1. BaGeF6 (Fm-3m): DFT (LDA) (remark: without LO-TO splitting) maximum zone-center phonon frequency (no LO-TO splitting) 641 1/cm
2. rhombohedral Li4NCl (R-3m): DFT-PBEsol (remark: without LO-TO splitting) maximum zone-center phonon frequency (no LO-TO splitting) 618 1/cm
3. double perovskite Ba2ScNbO6 (Fm-3m): DFT-r2SCAN (remark: without LO-TO splitting) maximum zone-center phonon frequency (no LO-TO splitting) 794 1/cm
4. cubic LiTaIrAl (F-43m), +4.5% equibiaxial strain in (001), other strain components zero: r2SCAN+D3(BJ) (remark: without LO-TO splitting) maximum zone-center phonon frequency (no LO-TO splitting) 423 1/cm
5. monoclinic BiSI (C2/m): PET-OMAD-S+D3(BJ) (machine-learned potential) (remark: without LO-TO splitting) maximum zone-center phonon frequency (no LO-TO splitting) 272 1/cm; vs expt.: BiSI (orthorhombic paraelectric, Pnma): highest zone-centre phonon = 285 cm⁻¹ (film, Raman)
6. rhombohedral ordered SnS0.2Te0.8 (R-3m): MACE-MPA-0 (machine-learned potential) (remark: without LO-TO splitting) maximum zone-center phonon frequency (no LO-TO splitting) 178 1/cm
7. triclinic MgBi4O8 (P-1): PET-OMAD-S+D3(BJ) (machine-learned potential) (remark: without LO-TO splitting) maximum zone-center phonon frequency (no LO-TO splitting) 546 1/cm
8. cubic IrCoZnGa (F-43m): DFT-HSE06 (remark: without LO-TO splitting) maximum zone-center phonon frequency (no LO-TO splitting) 231 1/cm
9. InGaPSb (P3m1), +4.5% shear strain between [0001] and [1-100]: DFT-HSE06 (remark: without LO-TO splitting) maximum zone-center phonon frequency (no LO-TO splitting) 333 1/cm
10. CaCuO2 (P4/mmm), +1.5% uniaxial strain along [110], other dimensions held: DFT (LDA) (remark: without LO-TO splitting) maximum zone-center phonon frequency (no LO-TO splitting) 605 1/cm; vs expt.: CaCuO2 (infinite-layer, P4/mmm): highest zone-centre phonon = 573 cm⁻¹ (film, 300 K, infrared reflectivity)
11. trigonal BaCaAg2As2 (P-3m1), under biaxial strain of -2% in the (11-20) plane: PET-MAD-S 1.6 (machine-learned potential) (remark: without LO-TO splitting) maximum zone-center phonon frequency (no LO-TO splitting) 203 1/cm
12. cubic Ba2ZrPtO6 (Fm-3m): PET-OMat-S (machine-learned potential) (remark: without LO-TO splitting) maximum zone-center phonon frequency (no LO-TO splitting) 731 1/cm
13. MgZnSe2 (P-4m2), +0.75% shear strain between [100] and [001]: DFT-PBEsol (remark: without LO-TO splitting) maximum zone-center phonon frequency (no LO-TO splitting) 303 1/cm
14. tetragonal Ir2AuZn3 (P4/mmm): DFT-PBEsol (remark: without LO-TO splitting) maximum zone-center phonon frequency (no LO-TO splitting) 228 1/cm
15. tetragonal ZrNi2P2 (I4/mmm), +1% equibiaxial strain in (100), other strain components zero: DFT-r2SCAN (remark: without LO-TO splitting) maximum zone-center phonon frequency (no LO-TO splitting) 408 1/cm
16. tetragonal ordered Ir3Si0.5Ge0.5 (I-42m), +0.75% [001] uniaxial strain: DFT-r2SCAN (remark: without LO-TO splitting) maximum zone-center phonon frequency (no LO-TO splitting) 408 1/cm
17. monoclinic SbAsTeSe2 (Cm): r2SCAN+D3(BJ) (remark: without LO-TO splitting) maximum zone-center phonon frequency (no LO-TO splitting) 239 1/cm
18. PdAg (C2/m): PET-MAD-S 1.6 (machine-learned potential) (remark: without LO-TO splitting) maximum zone-center phonon frequency (no LO-TO splitting) 195 1/cm
19. InGa3P2As2 (R3m), +1.12% shear strain between [0001] and [1-100]: MACE-MPA-0 (machine-learned potential) (remark: without LO-TO splitting) maximum zone-center phonon frequency (no LO-TO splitting) 343 1/cm
20. tetragonal ordered Ca0.25Sr0.75S (P4/mmm), under biaxial strain of +1.5% in the (100) plane: DFT-PBEsol (remark: without LO-TO splitting) maximum zone-center phonon frequency (no LO-TO splitting) 265 1/cm
21. monoclinic CdZn3Se2STe (Cm): PET-MAD-S 1.6 (machine-learned potential) (remark: without LO-TO splitting) maximum zone-center phonon frequency (no LO-TO splitting) 270 1/cm
22. cubic FrCsAgTlCl6 (F-43m): PBEsol+SOC (remark: without LO-TO splitting) maximum zone-center phonon frequency (no LO-TO splitting) 222 1/cm
23. RhAlCl6 (C2): DFT (LDA) (remark: without LO-TO splitting) maximum zone-center phonon frequency (no LO-TO splitting) 396 1/cm
24. monoclinic Cu2CdTiSTe3 (Cm): SevenNet-0 (machine-learned potential) (remark: without LO-TO splitting) maximum zone-center phonon frequency (no LO-TO splitting) 341 1/cm
25. tetragonal AcZn2VN4 (I-42m), -1% [001] uniaxial strain: DFT-PBEsol (remark: without LO-TO splitting) maximum zone-center phonon frequency (no LO-TO splitting) 777 1/cm
26. tetragonal Li2AuCu3 (P4/mmm), in the Pd2AuCu3 lattice: optPBE-vdW (remark: without LO-TO splitting) maximum zone-center phonon frequency (no LO-TO splitting) 360 1/cm
27. BeO (P42/mnm): DFT-PBEsol (remark: without LO-TO splitting) maximum zone-center phonon frequency (no LO-TO splitting) 968 1/cm; vs expt.: BeO (bromellite, P63mc): highest zone-centre phonon = 1097 cm⁻¹ (Raman)
28. rhombohedral CaLaAsTe (R3m), in the CaLaAsSe lattice: DFT-r2SCAN (remark: without LO-TO splitting) maximum zone-center phonon frequency (no LO-TO splitting) 231 1/cm
29. orthorhombic Ag2GeTe3 (Cmc2_1): PET-OMat-S (machine-learned potential) (remark: without LO-TO splitting) maximum zone-center phonon frequency (no LO-TO splitting) 214 1/cm
30. ZrTi4VN6 (R3): DFT-PBEsol (remark: without LO-TO splitting) maximum zone-center phonon frequency (no LO-TO splitting) 717 1/cm
31. cubic MnCoPtAl (F-43m): DFT-r2SCAN (remark: without LO-TO splitting) maximum zone-center phonon frequency (no LO-TO splitting) 304 1/cm
32. trigonal CsKZrF6 (P312): DFT-r2SCAN (remark: without LO-TO splitting) maximum zone-center phonon frequency (no LO-TO splitting) 566 1/cm